According to PBE+D3(BJ), trigonal WSSe [P3̄m1, no. 164] ((0001) plane strained biaxially by -1%) (remark: doubtful: the gap is so narrow that the bands may be inverted) has a me* of 0.63 mₑ.
According to PET-OMAD-S (machine-learned potential), orthorhombic TiTaSiGe [Pmm2, no. 25] has a B0 of 150 GPa.
At the PBE+U level, Ca2InCoO5 [Cc] shows a highest spin magnetic moment among all atomic sites of 2.950 μB.
At the r²SCAN level, Ca2Cu [Pnma] (+3.6% uniaxial strain along [100]) shows a DOS within ~0.4 eV of EF of 0.736 states/eV per atom.
At the GGA-PBEsol level, trigonal InGaSb₂ [P3m1, no. 156] shows an E_form of -0.06 eV per atom.
At the PET-OMAD-S (machine-learned potential) level, monoclinic silicon carbide [C2/c, no. 15] (remark: doubtful: the cells may differ in a second way, such as a distortion that only some of them made, so their differences needn't come from the stated change) shows an E_form of 0.53 eV per atom. Measurements on SiC (β, cubic, F-43m) find a formation enthalpy of -65 kJ/mol (298 K).
At the GGA-PBE level, monoclinic lithium metathiogermanate [Cc, no. 9] shows a crystallographic density Dx of 2.432 g cm⁻³, an average nearest-neighbor distance of 2.281 Å, an a-axis lattice constant of 6.656 Å, a b of 11.97 Å, a cell parameter along the c axis of 6.489 Å and a lattice parameter β (conventional cell) of 105.2 °.
According to HSE06@PBE, cubic magnesium sulfide [Fm3̄m, no. 225] (cell parameters taken from MgSe) has a computed VBM–CBM gap of 3.44 eV.
At the PET-MAD-S 1.6+D3(BJ) (machine-learned potential) level, trigonal Hf₃S₄Se₂ [P3̄m1, no. 164] (P3̄m1 ordered phase, 17% dissimilar pairs) shows an energy measured from that of the P3̄m1 ordering with an unlike-pair fraction of 33% of 0.434 meV/atom.
According to PET-OMat-S (machine-learned potential), trigonal InGaPAs [P3m1, no. 156] (under uniaxial strain of -2% in the [0001] direction) has an E(ε) − E(0) of 3.605 meV/atom and a stress along the uniaxial loading direction (positive for tension) of -2.329 GPa.
According to GGA-PBEsol, bismuth-I ((0001) plane strained biaxially by -0.75%) has an a-axis lattice constant of 4.490 Å, a cell parameter along the c axis of 11.73 Å, a crystallographic density Dx of 10.17 g cm⁻³, an average nearest-neighbor distance of 3.069 Å, a d_min(Bi–first shell) of 3.069 Å and a distance from bismuth to the furthest atom in its first coordination sphere of 3.443 Å. In experiments on unstrained Bi (R-3m), a = 4.56, c = 11.87 Å (single crystal). In experiments on unstrained Bi (rhombohedral, R-3m), the density is 9.8 g/cm³ (298 K).
According to r²SCAN, tetragonal NbMo₂ [I4/mmm, no. 139] has a DOS within ~0.2 eV of EF of 0.448 states/eV per atom and an avg. Fermi velocity vF of 8.009 10⁵ m/s.
At the r²SCAN level, orthorhombic Fe₆Co₅Ni [Pmmm, no. 47] shows a magnetization M of 2.33 μB/atom.
According to PBE+D3, cinnabar cadmium telluride [P3₂21, no. 154] (cell parameters taken from HgTe) has a frequency of the lowest Γ-point optical mode (negative values denote imaginary frequencies) of 21.37 cm^-1.
At the GGA-PBEsol level, zinc-blende aluminum antimonide (under uniaxial strain of -1.5% in the [001] direction) shows a crystallographic density Dx of 4.257 g cm⁻³, an average nearest-neighbor distance of 2.661 Å, a d_min(Sb–first shell) of 2.661 Å, a distance from antimony to the furthest atom in its first coordination sphere of 2.661 Å and an average transverse strain of 0.514 %. In experiments on unstrained AlSb (F-43m), the density is 4.18 g/cm³ (solid at its melting point).
According to SCAN, trigonal InGa₃As₄ [P3m1, no. 156] (remark: doubtful: the gap is so narrow that the bands may be crossed or inverted) has a computed lowest direct bandgap of 0.117 eV. When In0.25Ga0.75As (alloy, F-43m) is measured, the band gap is 1.18 eV (film, strained on GaAs, optical measurement).
According to r²SCAN, tetragonal TaMoRu₃Co₃ [P4mm, no. 99] has a computed VBM–CBM gap of 0.00 eV.
At the GGA-PBEsol level, Mg2SiO4 [Fd-3m] shows a computed VBM–CBM gap of 4.93 eV. Experimentally, Mg2SiO4 (forsterite, Pnma) has a band gap of 7.8 eV.
At the PW91 level, InGaAlSb3 [P3m1] (+1.5% uniaxial strain along [1-100]) shows a mean atomic volume of 32.8 Å^3/atom.
At the PBE+D3(BJ) level, trigonal Mo₄SSe₅Te₂ [P3m1, no. 156] shows a mean atomic volume of 20.3 Å^3/atom.
At the LDA level, tetragonal Mn₄Co₄CN [P4/mmm, no. 123] (pressurized to 1.5 GPa) shows a magnetization M of 0.59 μB/atom.
At the GGA-PBE level, tetragonal cupric oxide [P4₂/mmc, no. 131] (under uniaxial strain of -2% in the [110] direction) shows a mean atomic volume of 11.2 Å^3/atom. Measurements on unstrained CuO (C2/c) find a volume of 10.13 Å³/atom (diffraction).
At the PET-OMat-S (machine-learned potential) level, monoclinic KLaSiS₄ [P2₁/m, no. 11] shows a mean atomic volume of 26.8 Å^3/atom.
At the HSE level, monoclinic BiSbSeTe₂ [C2/m, no. 12] ((100) plane strained biaxially by +1.5%) (remark: doubtful: the step to a band edge, which was taken from another method's bands, may not hold here) shows a computed VBM–CBM gap of 0.00 eV.
According to LDA, tetragonal Pb₃ZrTi₂O₉ [P4mm, no. 99] has a computed VBM–CBM gap of 1.73 eV.
According to GGA-PBE, rhombohedral KPd₂O₃ [R3̄m, no. 166] ((0001) plane strained biaxially by -1%) has an E(ε) − E(0) of 1.826 meV/atom and an average in-plane stress (σxx + σyy)/2 (tensile > 0) of -1.610 GPa.
At the GGA-PBEsol level, Cu2TlSe2 [I4/mmm] shows a mean atomic volume of 20.2 Å^3/atom.
According to r²SCAN, rhombohedral CuAlTi₂O₆ [R3, no. 146] has a mean atomic volume of 9.8 Å^3/atom.
At the LDA level, Ti [Fm-3m] shows a mean atomic volume of 16.0 Å^3/atom. In the lab, Ti (P63/mmc) shows a volume of 17.66 Å³/atom (diffraction).
According to r²SCAN, orthorhombic carbon dioxide [Ima2, no. 46] has a computed VBM–CBM gap of 7.82 eV.
According to GW (G₀W₀@PBEsol), cubic barium titanate ((111) plane strained biaxially by +1%) has a computed VBM–CBM gap of 3.00 eV. Experimentally, unstrained BaTiO3 (Pm-3m) has a band gap of 3.41 eV (thermal gap from high-temperature equilibrium conductivity (above 600 C), conductivity minimum vs PO2).
According to HSE, orthorhombic Rb₂Ni₃S₄ [Fmmm, no. 69] ([010] axis strained by -2.25%, remaining dimensions unchanged) has a computed VBM–CBM gap of 2.21 eV.